DFT results

PET-MAD-S 1.6 (machine-learned potential) gives Y3CuPbS7 in P63 a volume of 22 Å³/atom. PET-OMAD-S (machine-learned potential) predicts that Al3 C2 Ga1 O2 in Fmm2, No. 42 (uniaxial [010] strain of -0.8%) has a volume of 11 Å³/atom. PBEsol predicts that Nb1 Ru2 Zr1 in Fm-3m, No. 225 has a volume of 16 Å³/atom. r2SCAN predicts that Au2 K1 Rb1 Se2 in P-3m1, No. 164 has a volume of 28 Å³/atom. optB88-vdW gives Au2 Cu2 Sc1 Sn1 in Imm2, No. 44 a volume of 18 Å³/atom. PBEsol+D3(BJ) predicts that Al3PAs2 in Imm2 has a volume of 22 Å³/atom. MS1 predicts that 1T-PdTe2 (uniaxial [11-20] strain of +2%) has a volume of 24 Å³/atom. Experimentally, unstrained PdTe2 (P-3m1) has a volume of 23.90 Å³/atom (113 K, diffraction). r2SCAN+rVV10+SOC predicts that Co2 Mo1 in Cmcm, No. 63 (at p = 5 GPa) has a volume of 11 Å³/atom. r2SCAN predicts that Al2 As1 Sb1 in Pmm2, No. 25 has a volume of 26 Å³/atom. r2SCAN predicts that Pt1 Ru2 Ta1 in I-4m2, No. 119 has a volume of 15 Å³/atom. r2SCAN-L gives Hg1 S2 Zn1 in Pmn21, No. 31 a volume of 23 Å³/atom. HISS gives B8 Lu1 Sc3 in P6/mmm, No. 191 a volume of 10 Å³/atom.